Simulation summary

- tetragonal MgCo$_{2}$P$_{2}$ (I4/mmm, No. 139), $\mathrm{Ca_{Mg}}$, 1 in 5: DFT-HSE06 (remark: doubtful: it includes the strain energy of another functional's geometry) ΔE$_{sub}$ -0.82 eV
- (100) monoclinic ScCuSSe surface (C2/m, No. 12), 6.2 Å film: r²SCAN+D3(BJ) calculated electronic band gap 0.85 eV
- Au2Al, (001) film, about 11 Å thick, with Cu for the outermost Au: WC+SOC density of states within about 0.2 eV of the Fermi energy 0.277 states/eV per atom
- (110) monoclinic NaMnSi$_{2}$O$_{6}$ surface (C2/c, No. 15), 12.6 Å film: HISS calculated electronic band gap 3.41 eV
- ZnIn$_{2}$S$_{4}$ (zinc indium sulfide), neutral $\mathrm{V_{Zn}}$ in a sheet, 28-atom cell: DFT-r2SCAN (remark: doubtful: the moment doesn't fit the electron count, so bands are partly filled on this k-mesh) calculated highest occupied to lowest unoccupied eigenvalue gap 0.000 eV
- MgAg$_{3}$Zn$_{3}$, (0001)-oriented film, about 9 Å thick (on the ordered crystal's own axes): vdW-DF work function 4.04 eV
- (10$\bar{1}$0) trigonal Y$_{3}$ZnGa$_{2}$ surface (P$\bar{3}$m1, No. 164), 12.9 Å film: DFT-r2SCAN γ$_{surf}$ 1.23 J/m²
- InGa$_{3}$Se$_{4}$, $\mathrm{Al_{Ga}}$ (site 3 of 3) in a sheet, 1 in 12: DFT-PBEsol ΔE$_{sub}$ -0.33 eV
- (110) tetragonal Zr$_{2}$NbAg surface (P4/mmm, No. 123), 7.2 Å film: DFT-HSE06 density of states within about 0.2 eV of the Fermi energy 1.119 states/eV per atom
- orthorhombic YSc$_{4}$AlN$_{6}$ (Pmm2, No. 25): DFT (LDA) calculated highest occupied to lowest unoccupied eigenvalue gap 0.087 eV
- orthorhombic CaZn$_{2}$AlSn (F222, No. 22): DFT-HSE06 bulk modulus K 58 GPa
- triclinic BaCu$_{8}$P$_{4}$ (P$\bar{1}$, No. 2), $\mathrm{Zn_{Cu}}$ (11-fold site), 1 in 16: DFT-r2SCAN a 3.856 Å, length of lattice vector b 7.428 Å, c lattice constant 7.460 Å, mean dopant-site bond length (CN = 11) 2.612 Å, change in average atomic volume 0.964 %
- monoclinic Sn$_{7}$Si$_{5}$ (Pm, No. 6), $\mathrm{Mn_{Si}}$ (site 4 of 5), 1 in 10: DFT-r2SCAN (remark: doubtful: the moment doesn't fit the electron count, so bands are partly filled on this k-mesh) M$_{tot}$ per cell 3.667 Bohr magnetons, maximum local spin moment 3.926 Bohr magnetons
- L21 NbRu$_{2}$Al, $\mathrm{Mn_{Al}}$, 1 in 8: r²SCAN+rVV10 density of states within about 0.4 eV of the Fermi energy 0.243 states/eV per atom, spin polarization P close to the Fermi level 25.44 %, M$_{tot}$ per cell 4.493 Bohr magnetons, maximum local spin moment 3.972 Bohr magnetons
- monoclinic PdCu$_{2}$Au$_{2}$ (C2/m, No. 12): DFT-PBEsol cell volume per atom 14.5 Å³ per atom
- orthorhombic Ba$_{2}$Sc$_{2}$O$_{5}$ (Pbam, No. 55), $\mathrm{S_{O}}$ (site 2 of 3), 1 in 20: DFT-r2SCAN ΔE$_{sub}$ 3.11 eV
- monoclinic ScAl$_{2}$B$_{3}$N$_{6}$ (Cm, No. 8), $\mathrm{Ge_{Al}}$ (site 2 of 2), 1 in 6: DFT-r2SCAN M$_{tot}$ per cell 1 Bohr magnetons, maximum local spin moment 0.187 Bohr magnetons
- monoclinic ZrTiGe$_{4}$O$_{12}$ (C2, No. 5), neutral $\mathrm{V_{O}}$ (site 2 of 6), 36-atom cell, from the pure elements: SevenNet-0 (machine-learned potential) defect formation energy 4.39 eV
- rhombohedral In$_{2}$BiTe (R$\bar{3}$m, No. 166), neutral $\mathrm{Bi_{In}}$, 28-atom cell, from the pure elements: PET-OMAD-S (machine-learned potential) defect formation energy -0.02 eV
- (100) eta-uranium trioxide surface, 7.8 Å film: DFT-PBEsol calculated direct gap E$_{g}$,dir 1.700 eV [experiment: bulk UO3 (P21): band gap = 2.17 eV (experimental value quoted from Idriss)]
- (010) monoclinic Zr$_{3}$Zn$_{4}$In$_{2}$ surface (C2/m, No. 12), 6.6 Å film: DFT-HSE06 calculated electronic band gap 0.00 eV
- monoclinic Zr$_{3}$TaSe$_{7}$Te (Cm, No. 8), atomically thin sheet, 2 layers: r²SCAN+D3(BJ) work function 5.07 eV
- (110) orthorhombic Hf$_{4}$Zr$_{3}$Ti surface (Pmn2$_{1}$, No. 31), 10.6 Å film: DFT-PBEsol density of states within about 0.2 eV of the Fermi energy 1.358 states/eV per atom
- tetragonal Zr$_{4}$CoGa (P4/mcc, No. 124), neutral $\mathrm{V_{Co}}$, 24-atom cell, from the pure elements: DFT (LDA) (remark: doubtful: it includes the strain energy of another functional's geometry) defect formation energy 2.23 eV
- tetragonal HfZr$_{12}$Zn$_{3}$ (P4/mmm, No. 123), neutral $\mathrm{C_{i}}$, 32-atom cell, from the pure elements: r²SCAN+D3(BJ)-ATM defect formation energy -1.54 eV
- NbW3Se7Te (P3m1), neutral Se vacancy (site 4 of 7), 48-atom cell, from the pure elements: mBEEF (remark: doubtful: it includes the strain energy of another functional's geometry) defect formation energy 1.79 eV
- hexagonal Ti$_{3}$TaC$_{2}$ (P6$_{3}$/mmc, No. 194), neutral $\mathrm{Ti_{Ta}}$, 48-atom cell: HISS density of states within about 0.4 eV of the Fermi energy 0.436 states/eV per atom
- trigonal SrLa$_{2}$ (P$\bar{3}$m1, No. 164): DFT-PBEsol Θ$_{D}$ (elastic) 140.9 K
- β-molybdenum digermanide (I4/mmm, No. 139): AM05 density of states within about 0.4 eV of the Fermi energy 0.248 states/eV per atom
- (10$\bar{1}$0) hexagonal MgCu$_{3}$Ga$_{2}$ surface (P6$_{3}$/mmc, No. 194), 3.6 Å film: HISS calculated electronic band gap 0.00 eV
- monoclinic Pd$_{3}$AsSe (C2/m, No. 12): PET-OMAD-S (machine-learned potential) (remark: without LO-TO splitting) highest optical phonon frequency at Γ 271 cm-1
- rhombohedral La$_{4}$InGa$_{2}$ (R$\bar{3}$m, No. 166), $\mathrm{Mg_{In}}$, 1 in 4: PET-OMAD-S (machine-learned potential) ΔE$_{sub}$ 0.58 eV